Calculated properties

The (110) surface of rock-salt SnSe [Fm-3m] (4.2 Å film) was studied in DFT-PBEsol, where its ionization potential equals 4.81 eV. In the lab, SnSe (orthorhombic (GeS-type, Pnma)) shows an ionisation energy of 4.92 eV ((100) face, XPS secondary cut-off).
The (001) surface of rock-salt zinc oxide (12.8 Å film) was studied in PBE0@PBE, where its ionization potential equals 6.94 eV. Experiment gives ZnO (P63mc) an ionisation energy of 7.92 eV.
A sheet of Sb2SeTe2 [R3m] (2 layers) was studied in PBE+D3(BJ) (remark: doubtful), where its ionization potential equals 5.27 eV.
A sheet of TiSnS4 was studied in DFT-PBE, where its ionization potential equals 6.42 eV.
Within DFT (LDA), a (11-20) film of InGaN2 (about 8 Å thick (on the ordered crystal's own axes), with Sc for the outermost In) is found to have an ionization potential of 4.60 eV.
The (100) surface of ordered In0.75Ga0.25Te [I-42m] (4.1 Å film) was studied in DFT-r2SCAN, where its ionization potential equals 5.18 eV.
A (110) film of aluminum nitride (AlN) (about 11 Å thick, with B for the outermost Al) was studied in rSCAN, where its ionization potential equals 6.79 eV.
Within PBE+D3, the (11-20) surface of InAlO3 [R3c] (7.7 Å film) is found to have an ionization potential of 6.56 eV.